Simulation summary

Ca6ZrS8 [Fm-3m, cubic] by HSE06 → calculated smallest direct gap 3.075 eV
BaMgO2 [P4/nmm] by PBEsol+D3(BJ) → calculated smallest direct gap 2.924 eV
Ra4S3O [C2/m, monoclinic] by DD-PBE0 → calculated smallest direct gap 3.386 eV
NaLi2BiI6 [R3, rhombohedral], -1.5% biaxial strain parallel to (0001) by HSE06 → calculated smallest direct gap 3.506 eV
Ac2SeSBr2 [P-4m2, tetragonal], (001) plane strained biaxially by +1.5%, remaining dimensions unchanged by HSE12 → calculated smallest direct gap 4.462 eV
scandium aluminate (ScAlO3) [Pmc2_1, orthorhombic], at the lattice parameters of YAlO3 by vdW-DF-cx → calculated smallest direct gap 3.586 eV
MgWO4 [C2/c] by TASK → calculated smallest direct gap 4.861 eV [measured: MgWO4 (wolframite, monoclinic, P2/c): band gap = 4.06 eV]
Bi2OS2 [Cmc2_1, orthorhombic] by LDA → calculated smallest direct gap 1.356 eV [measured: Bi2OS2 (tetragonal layered, CeOBiS2 type, P4/nmm): band gap = 0.99 eV (powder, diffuse reflectance)]
MoO2I2 [Cc, monoclinic], at the lattice parameters of MoO2Br2 by HSE06 → calculated smallest direct gap 0.855 eV
monoclinic copper germanium sulfide, -1.5% biaxial strain parallel to (001) by PBEsol+D3 → calculated smallest direct gap 0.196 eV [measured: unstrained Cu2GeS3 (Cc): band gap = 1.59 eV (exciton photoluminescence)]
BaZrP2O8 [P-3m1, trigonal] by r²SCAN → calculated smallest direct gap 4.619 eV
Sb2S5 [C2/c] by HSE06 → calculated smallest direct gap 1.178 eV, hole effective mass (harmonic mean over directions) 0.668 mₑ
Cu3In2GaO6 [C2/m, monoclinic] by r²SCAN → calculated smallest direct gap 0.820 eV
Na2SrPbI6 [R3, rhombohedral] by HSE06 → calculated smallest direct gap 4.232 eV
ordered ZnGe0.5Si0.5N2 [I-4, tetragonal] by r²SCAN → calculated smallest direct gap 3.019 eV
HfSeH2 [R3m], -0.75% biaxial strain in the (0001) plane by QSGW → calculated smallest direct gap 1.559 eV
Be4SeO7 [F-43m] by LDA (remark: doubtful: the gap is so narrow that the bands may be crossed or inverted) → calculated smallest direct gap 0.100 eV
ordered ZnS0.5Se0.5 [P3m1, trigonal] by OFR2 → calculated smallest direct gap 1.702 eV
BaSr2Zn3O6 [C2, monoclinic] by r²SCAN+SOC → calculated smallest direct gap 2.737 eV
ordered Cd0.2Zn0.8S0.6Te0.4 [R3m, rhombohedral], at 4 GPa by GW (G₀W₀@r²SCAN) → calculated smallest direct gap 1.562 eV
CuAu-ordered Ga0.5Al0.5N, strained +2.25% in shear between [100] and [001] by r²SCAN → calculated smallest direct gap 3.326 eV
ordered Ba2AsBr0.5I0.5 [R-3m, rhombohedral] by HSE06 → calculated smallest direct gap 1.867 eV
CsLi2As [R-3m] by QSGW → calculated smallest direct gap 1.941 eV
TiSi2C3 [I-4m2, tetragonal], uniaxial strain ε = +0.75% along [001] by HSE06 → calculated smallest direct gap 1.699 eV
AgAlO2 [P63/mmc], +2.25% shear strain between [11-20] and [0001] by PBEsol → calculated smallest direct gap 2.596 eV
BaLa2SnO6 [R3], -3% uniaxial strain along [0001] by r²SCAN → calculated smallest direct gap 4.167 eV
Be3ZnSe4 [P-43m, cubic], +1.5% biaxial strain parallel to (110) by HSE06 → calculated smallest direct gap 3.508 eV
Bi3InSe6 [R3m] by vdW-DF3-opt2 → calculated smallest direct gap 0.376 eV
Na3BiS4 [I-42m, tetragonal] by evGW@r²SCAN → calculated smallest direct gap 3.823 eV
ordered In0.5Al0.5S [Pnma, orthorhombic], at the lattice parameters of InAlSe2 by HSE06 → calculated smallest direct gap 1.948 eV
Bi3SbS4Br4 [P1, triclinic] by rVV10 → calculated smallest direct gap 1.508 eV
AlN [R3m], at 7.5 GPa by HSE06 → calculated smallest direct gap 5.917 eV [measured: AlN (F-43m): smallest direct gap = 5.93 eV (film, spectroscopic ellipsometry)]